DFT results

Crystal  Space group  Functional  Remark  Heat of formation [eV/atom]  experimental value
β-trisilicon tetranitride  P63/m, hexagonal  PBE+D3(BJ)  doubtful: it includes the strain energy of another functional's geometry  -1.21  formation enthalpy -828 kJ/mol (powder, 298.15 K, fluorine combustion calorimetry)